Computed values

Calculations on the (010) face of GeSi2N4 [P2_1/m] (4.4 Å film) with PBE+D3(BJ) yield a calculated minimum direct energy gap of 0.806 eV.
Calculations on a sheet of Mo2S3Se [P21/m] (1 layer) with DFT-LDA yield a calculated minimum direct energy gap of 1.617 eV.
In the lab, bulk PbWO4 (I41/a) shows an optical gap of 4.2 eV (room-temperature reflectance maximum). With HSE06@PBE, we obtain for the (001) face of scheelite-type PbWO4 [I4_1/a] (8.7 Å film) a calculated minimum direct energy gap of 4.309 eV.
Calculations on the (001) face of InGaAlN3 [P2_1] (9.8 Å film) with HSE06@PBE yield a calculated minimum direct energy gap of 2.807 eV.
With PBE0@PBE, we obtain for the (100) face of HfMoO5 [Pmn2_1] (7.7 Å film) a calculated minimum direct energy gap of 4.831 eV.
When bulk Zr0.5Ti0.5O2 (alloy, Pbcn) is measured, the band gap is 3.65 eV (diffuse reflectance at room temperature). With LDA+U, we obtain for the (100) face of ordered Zr0.5Ti0.5O2 [Pmma] (9.7 Å film) a calculated minimum direct energy gap of 3.085 eV.
Experiment gives WSSe (alloy, P63/mmc) an optical gap of 1.77 eV (1 layer, micro-photoluminescence peak). With DFT (PBE), we obtain for a sheet of 2H-WSSe [P63mc] (2 layers) a calculated minimum direct energy gap of 1.203 eV.
In the lab, bulk MoTe2 (P63/mmc) shows a smallest direct gap of 1.03 eV (room-temperature photoluminescence). With HSE06@PBE, we obtain for a 2D form of α-MoTe2 (1 layer) a calculated minimum direct energy gap of 1.672 eV.
In experiments on bulk MgSiAs2 (I-42d), the optical gap is 1.83 eV (at an unstated temperature). With DFT (PBEsol), we obtain for the (11-20) face of MgSiAs2 [P3m1] (10.1 Å film) a calculated minimum direct energy gap of 0.414 eV.
With HSE06@PBE, we obtain for β-Li2SO4 [P2_1/c] a calculated minimum direct energy gap of 7.946 eV.
Calculations on a (11-20) film of GaSb (about 8 Å thick, with P for the outermost Sb) with HSE06 hybrid DFT yield a calculated minimum direct energy gap of 2.089 eV.
With PBE0+D3(BJ)-ATM, we obtain for the (11-20) face of ScCdInO4 [R3m] (6.8 Å film) a calculated minimum direct energy gap of 3.936 eV.